crystal	symmetry	system	theory	remark	result	measured
Ga2SeS	R3m	I substituting for Se, 1 in 7	r2SCAN+D3(BJ)	-	lattice parameter a 3.687 Å; unit-cell parameter c 23.73 Å; mean dopant–neighbour distance over the 3 closest atoms 2.758 Å; relative change in volume per atom 1.438 %	-
CaMnOS	Cmc21, No. 36	-	HSE06	not the ground state	lattice parameter a 3.784 Å; b lattice parameter 13.58 Å; unit-cell parameter c 5.792 Å; D_calc 3.194 g cm⁻³; mean distance to the closest neighbouring atom 2.184 Å; minimum atomic pair distance r_min 1.983 Å	-
In6Ga2PtO8	Fm-3m, No. 225	point defect Al_Ga, 1 in 4	r2SCAN	-	lattice parameter a 10.01 Å; mean dopant–neighbour distance over the 4 closest atoms 1.814 Å; relative change in volume per atom -0.585 %	-
MAX-phase V2GaC	-	point defect As_Ga, 1 in 8	r2SCAN	-	lattice parameter a 2.936 Å; unit-cell parameter c 12.61 Å; mean dopant–neighbour distance over the 12 closest atoms 2.784 Å; relative change in volume per atom -0.129 %	-
MgHf4S8	C2/m, No. 12	point defect N_S (site 2 of 3), 1 in 16	r2SCAN	-	lattice parameter a 12.42 Å; b lattice parameter 7.191 Å; unit-cell parameter c 8.684 Å; mean dopant–neighbour distance over the 3 closest atoms 2.037 Å; relative change in volume per atom -0.286 %	-
HgZn5S4Se2	P1, No. 1	-	PBEsol	-	lattice parameter a 3.883 Å; b lattice parameter 6.419 Å; unit-cell parameter c 10.38 Å	-
güggenite (MgCu2O3)	-	point defect F_O (4-fold site), 1 in 24	r2SCAN	-	lattice parameter a 4.020 Å; b lattice parameter 9.426 Å; unit-cell parameter c 3.171 Å; mean dopant–neighbour distance over the 4 closest atoms 2.086 Å; relative change in volume per atom 0.542 %	-
Co3Ni5	P2/m, No. 10	-	r2SCAN	-	lattice parameter a 4.906 Å; b lattice parameter 3.522 Å; unit-cell parameter c 5.411 Å	-
CsCl-type RhIn	Pm-3m, No. 221	point defect Sb_Rh, 1 in 16	r2SCAN	-	lattice parameter a 3.236 Å; mean dopant–neighbour distance over the 8 closest atoms 2.931 Å; relative change in volume per atom 2.983 %	-
NbW4CN4	P3m1	O substituting for N (site 2 of 4), 1 in 16	r2SCAN	-	lattice parameter a 2.896 Å; unit-cell parameter c 14.46 Å; mean dopant–neighbour distance over the 6 closest atoms 2.338 Å; relative change in volume per atom 1.071 %	-
Pt3Ge2	Cmcm	Re substituting for Pt (10-fold site), 5.56% Re	r2SCAN	-	lattice parameter a 3.496 Å; b lattice parameter 12.17 Å; unit-cell parameter c 7.600 Å; mean dopant–neighbour distance over the 10 closest atoms 2.730 Å; relative change in volume per atom -0.136 %	-
ScRh3B2	P6/mmm, No. 191	-	r2SCAN	-	lattice parameter a 5.349 Å; unit-cell parameter c 3.047 Å	-
WSe6ICl6	P-1, No. 2	-	r2SCAN+D3(BJ)	-	lattice parameter a 6.675 Å; b lattice parameter 7.412 Å; unit-cell parameter c 8.000 Å	-
YSc4AlN6	Pmmm, No. 47	point defect Sn_Sc (site 2 of 2), 1 in 8	r2SCAN	-	lattice parameter a 3.169 Å; b lattice parameter 4.566 Å; unit-cell parameter c 9.587 Å; mean dopant–neighbour distance over the 6 closest atoms 2.216 Å; relative change in volume per atom 0.103 %	-
KP	P212121, No. 19	-	HSE06	-	lattice parameter a 6.020 Å; b lattice parameter 6.587 Å; unit-cell parameter c 11.39 Å	a = 6.016, b = 6.5, c = 11.288 Å (diffraction, on the paper's own axes)
reidite (ZrSiO4)	I41/a, No. 88	point defect Pd_Zr, 1 in 4	HSE06	-	lattice parameter a 4.698 Å; unit-cell parameter c 10.67 Å; mean dopant–neighbour distance over the 8 closest atoms 2.250 Å; relative change in volume per atom 0.371 %	-
LaRuPd2Al4	R-3m	-	r2SCAN	-	lattice parameter a 4.229 Å; unit-cell parameter c 27.71 Å	-
Ba5La3S8	R-3m, No. 166	point defect Se_S (next to 4 Ba and 2 La), 1 in 16	r2SCAN	-	lattice parameter a 8.734 Å; unit-cell parameter c 21.70 Å; mean dopant–neighbour distance over the 6 closest atoms 3.154 Å; relative change in volume per atom 0.728 %	-
OsSi	Pm-3m	Cu substituting for Os, 1 in 16	r2SCAN	-	lattice parameter a 2.935 Å; mean dopant–neighbour distance over the 8 closest atoms 2.518 Å; relative change in volume per atom -0.106 %	-
In6N2P3As	P3m1, No. 156	point defect Ge_P (site 1 of 3), 1 in 9	r2SCAN	-	lattice parameter a 3.977 Å; unit-cell parameter c 19.87 Å; mean dopant–neighbour distance over the 4 closest atoms 2.557 Å; relative change in volume per atom 0.467 %	-
Ta2Se	P4/nmm, No. 129	point defect Gd_Ta (14-fold site), 1 in 16	rVV10	doubtful	lattice parameter a 3.424 Å; unit-cell parameter c 10.26 Å; mean dopant–neighbour distance over the 14 closest atoms 3.113 Å; relative change in volume per atom 1.474 %	-
Ba2AgO4	Fmmm, No. 69	-	r2SCAN	-	lattice parameter a 5.883 Å; b lattice parameter 5.887 Å; unit-cell parameter c 13.05 Å; D_calc 6.560 g cm⁻³; mean distance to the closest neighbouring atom 2.222 Å; average nearest-neighbor distance around Ag (CN = 6) 2.070 Å	-
In4AlSb5	F222, No. 22	point defect Si_In (site 2 of 2), 1 in 12	r2SCAN	-	lattice parameter a 6.470 Å; b lattice parameter 6.468 Å; unit-cell parameter c 32.22 Å; mean dopant–neighbour distance over the 4 closest atoms 2.656 Å; relative change in volume per atom -0.761 %	-
CsRbCd2SbAs	P1, No. 1	-	HSE06	-	lattice parameter a 9.583 Å; b lattice parameter 9.583 Å; unit-cell parameter c 10.04 Å; D_calc 5.242 g cm⁻³; mean distance to the closest neighbouring atom 3.111 Å; average nearest-neighbor distance around Rb (CN = 8) 3.680 Å	-
Mo3VSe5Te3	Pm, No. 6	-	r2SCAN+D3(BJ)	-	lattice parameter a 5.874 Å; b lattice parameter 3.394 Å; unit-cell parameter c 13.43 Å; D_calc 6.925 g cm⁻³; mean distance to the closest neighbouring atom 2.552 Å; ∠(a, c) of the conventional cell 90.36 °	-
LaPt4Si	Cmmm, No. 65	-	PBEsol	-	lattice parameter a 5.637 Å; b lattice parameter 8.714 Å; unit-cell parameter c 4.297 Å; D_calc 14.90 g cm⁻³; mean distance to the closest neighbouring atom 2.637 Å; average nearest-neighbor distance around Pt (CN = 8) 2.700 Å	-
BaCaTe4	P4/nbm, No. 125	-	HSE06	-	lattice parameter a 7.015 Å; unit-cell parameter c 8.539 Å; D_calc 5.435 g cm⁻³; mean distance to the closest neighbouring atom 3.001 Å; minimum atomic pair distance r_min 2.775 Å	-
ZnTa2N4	I41/amd, No. 141	point defect Li_Zn, 1 in 4	r2SCAN	-	lattice parameter a 6.173 Å; unit-cell parameter c 8.762 Å; mean dopant–neighbour distance over the 4 closest atoms 2.112 Å; relative change in volume per atom 0.424 %	-
Hf5TiC6	P-3m1, No. 164	vanadium dopant on a hafnium site (site 3 of 3), 1 in 20	r2SCAN	-	lattice parameter a 3.237 Å; unit-cell parameter c 15.82 Å; mean dopant–neighbour distance over the 6 closest atoms 2.227 Å; relative change in volume per atom -1.220 %	-
NaCd15O16	Im-3m	-	r2SCAN	-	lattice parameter a 9.391 Å	-
ZnHfN2	P3m1, No. 156	point defect O_N (6-fold site), 1 in 18	r2SCAN	-	lattice parameter a 3.246 Å; unit-cell parameter c 5.302 Å; mean dopant–neighbour distance over the 6 closest atoms 2.322 Å; relative change in volume per atom 0.417 %	-
Fe6CoNi3	P4mm, No. 99	point defect Pt_Ni (site 3 of 3), 8.33% Pt	r2SCAN	-	lattice parameter a 2.517 Å; unit-cell parameter c 18.21 Å; mean dopant–neighbour distance over the 12 closest atoms 2.558 Å; relative change in volume per atom 1.376 %	-